DFT-r2SCAN gives BaNi2As2 (C2/m) a mean distance between the arsenic site and the 4 closest atoms of 2.341 angstrom.

DFT-PBEsol gives In2AlGaS4 (C2, #5) (remark: doubtful) an average electronic part of the relative permittivity of 9.914 and an orientationally averaged refractive index in the long-wavelength limit of 3.149.

MACE-MPA-0 (machine-learned potential) predicts that wurtzite CdO (uniaxial strain ε = +1% along [1-100]) (remark: without LO-TO splitting) has a highest Γ-point phonon frequency of 417 cm-1. In the lab, unstrained CdO (rocksalt, Fm-3m) shows a highest zone-centre phonon of 262 cm⁻¹ (infrared measurements).

PBEsol+SOC predicts that CuSiO3 (Pmma, #51) ((001) biaxial strain, ε = -0.5%) (remark: not the ground state) has a net magnetic moment μ of 0.20 μ_B/atom.

DFT-PBEsol gives ZrNi2P2 (I4/mmm, #139) ((100) biaxial strain, ε = +0.5%) a volume of 12.8 Å³/atom.

DFT-r2SCAN predicts that Ca4Pt2FeNiN2 (I4/mmm) has an average DOS within approximately ±0.2 eV of the Fermi level of 0.257 states/eV per atom, a near-E_F spin polarization of 59.60 % and a maximum spin magnetic moment on a single atom of 2.224 μB.

DFT-r2SCAN gives ilmenite CdSnO3 (R-3) (+1.5% uniaxial strain along [11-20]) a strain averaged over the two transverse directions of -0.532 %.

M05-2X predicts that Sr3SnSe4 (Cmmm, #65) has a computed VBM–CBM gap of 4.68 eV.

PET-OMat-S (machine-learned potential) predicts that Sr4SiGeO8 (F222, #22) (+2.25% shear deformation between [100] and [001]) has a lowest Γ-point phonon frequency excluding acoustic modes (imaginary reported as negative) of 72.41 cm-1.

DFT-r2SCAN predicts that Pb2Hg4Se3S3 (P1, #1) (under biaxial strain of +3% in the (001) plane, other dimensions fixed) has a mean nearest-neighbour (NN) spacing of 2.635 angstrom, a smallest first-neighbour distance of sulfur of 2.566 angstrom and a largest S–ligand distance in the first coordination shell of 3.173 angstrom.

DFT-HSE06 gives ZrTiGe2O8 (Immm, #71) (P = 10 GPa) an a of 5.894 angstrom, a unit-cell edge length b of 6.331 angstrom, a unit-cell edge length c of 6.453 angstrom, a theoretical density of 5.687 g/cc, a mean nearest-neighbour (NN) spacing of 1.894 angstrom and a smallest first-neighbour distance of oxygen of 1.866 angstrom.

rMS-RPBEl gives TaSb4 (C2/c, #15) a ΔE_f of 0.15 eV atom⁻¹.

DFT-PBEsol gives K3HCl2 (P-3m1) (-1.5% uniaxial strain along [11-20]) a volume of 27.7 Å³/atom.

LDA (VWN) gives Zr2Ag3Ge (Pmm2, #25) a computed VBM–CBM gap of 0.00 eV.

DFT-HSE06 gives PbCdSn2Se4 (C2/m, #12) an a of 13.95 angstrom, a unit-cell edge length b of 4.244 angstrom, a unit-cell edge length c of 7.397 angstrom, a theoretical density of 6.729 g/cc, a mean nearest-neighbour (NN) spacing of 2.882 angstrom and a lattice angle β of the conventional cell of 100.4 deg.

HSE06+BSE predicts that Ca2AuO2Cl (R-3m) (on the lattice of Ca2AuO2Br) has an E_b^exc of the direct-exciton ground state of 1.110 eV, a lowest dipole-allowed exciton energy of 3.333 eV and an index of refraction at 589 nm (excitons included) of 2.136.